Simulation summary

crystal	space group	method	remark	result	experimental value
Li4Ca3Si2N6	C2/m	DFT (r2SCAN)	-	a-axis length 5.776 Å; b 9.677 Å; unit-cell parameter c 5.959 Å	a = 5.787 Å (single crystal, 295 K, single-crystal X-ray diffraction, on the paper's own axes)
NaAlSe2 (sodium aluminum selenide)	I4/mcm	DFT (LDA)	doubtful: it includes the strain energy of another functional's geometry	enthalpy of formation -1.03 eV atom⁻¹	-